CHGNet 0.3.0 (machine-learned potential) predicts that cubic TiS2 in Fd-3m, cubic has an average volume per atom of 19.8 Å^3/atom. In experiments on TiS2 (C2/m), the volume is 39.12 Å³/atom (diffraction). HSE gives tetragonal Al5N2As3 in I-4m2, tetragonal an average volume per atom of 16.7 Å^3/atom. r2SCAN+D3(BJ) gives trigonal Pb2CdI6 in P-31m, trigonal (at 1.5 GPa) an average volume per atom of 37.9 Å^3/atom. r2SCAN+D3(BJ)-ATM gives Hf5Te in C2/m an average volume per atom of 21.9 Å^3/atom. r²SCAN predicts that tetragonal ordered Mg0.5Zn0.5Pd in P4/mmm, tetragonal has an average volume per atom of 14.8 Å^3/atom. GGA-PBEsol gives orthorhombic HfVGe2 in Imm2, orthorhombic an average volume per atom of 17.4 Å^3/atom. r²SCAN predicts that monoclinic Li5H4F in C2/m, monoclinic has an average volume per atom of 8.1 Å^3/atom. r2SCAN+D3(BJ)-ATM predicts that Y2C in P-3m1 has an average volume per atom of 23.0 Å^3/atom. Experiment gives Y2C (R-3m) a volume of 22.71 Å³/atom (diffraction).